With DFT-r2SCAN, we obtain for FrAgCu2Se2 (C2/m) (+1% biaxial strain in the (010) plane) a minimum optical phonon frequency ω$_{min}$ at the Γ point (imaginary modes negative) of 40.51 cm-1, an average high-frequency dielectric constant of 4.707 and a n$_∞$ (orientational average) of 2.170.
With LAK, we obtain for tetragonal ZnSiP$_2$ (P-4m2) a theoretical bandgap energy of 1.3 eV. When ZnSiP2 (chalcopyrite, I-42d) is measured, the band gap is 2.13 eV (300 K, pseudodirect, undoped).
With r²SCAN+D3(BJ)-ATM, we obtain for tetragonal potassium cadmium titanium oxide (K$_2$CdTiO$_4$) (I-4) an average electron effective mass of 0.70 m_e.
With r²SCAN+rVV10, we obtain for ScSbSeTe2 (C2/m) a volume per atom of 30 Å3/atom.
Calculations on CdSn2Se2Te (P3m1) (+3% biaxial strain in the (0001) plane) with DFT-r2SCAN yield a lattice parameter a of 4.416 Å, a length of lattice vector c of 10.02 Å, a density of 6.234 g/cm^3, a mean nearest-neighbour distance of 3.006 Å, a shortest bond length from Sn to its first coordination sphere of 3.033 Å and a maximum distance from Sn to its first-shell neighbors of 3.171 Å.
Calculations on trigonal aluminum tungsten oxide (Al$_2$WO$_6$) (P-31m) with DFT-PBEsol yield a bulk modulus B$_0$ of 256 GPa.
With DD-r²SCANH, we obtain for orthorhombic potassium copper gold oxide (K$_2$CuAuO$_4$) (Amm2) (at the lattice parameters of Rb$_2$CuAuO$_4$) a theoretical bandgap energy of 3.9 eV.
With DFT-PBEsol, we obtain for BaAg2MoS4 (I222) (remark: not the ground state) a theoretical bandgap energy of 0.0 eV.
With vdW-DF2, we obtain for orthorhombic Ca$_3$Te$_2$Se (Immm) a hole effective mass (harmonic mean over directions) of 0.378 m_e.
With DFT-PBEsol, we obtain for monoclinic magnesium mercury sulfide (MgHgS$_2$) (Cm) an average electron effective mass of 0.15 m_e.
Calculations on trigonal HgMg$_3$SeTe$_3$ (P3m1) with DFT (LDA) yield a volume per atom of 32 Å3/atom.
With DFT (LDA), we obtain for 1T-VSe$_2$ (strained +3% in shear between [1-100] and [11-20]) a theoretical bandgap energy of 0.0 eV.
With HSE12s, we obtain for Pt10SiGe (P-1) a theoretical bandgap energy of 0.0 eV.
Calculations on tetragonal Ga$_4$PAs$_2$Sb (P-42m) with r²SCAN+rVV10 (remark: doubtful: it includes the strain energy of another functional's geometry) yield a formation energy per atom of -0.3 eV per atom.
With PET-MAD-S 1.6 (machine-learned potential), we obtain for rhombohedral intermetallic CuInSn (R-3m) a formation energy per atom of 0.0 eV per atom.
With DFT-r2SCAN, we obtain for zincblende MgTe a volume per atom of 34 Å3/atom. Experimentally, MgTe (P63mc) has a volume of 33.00 Å³/atom (diffraction).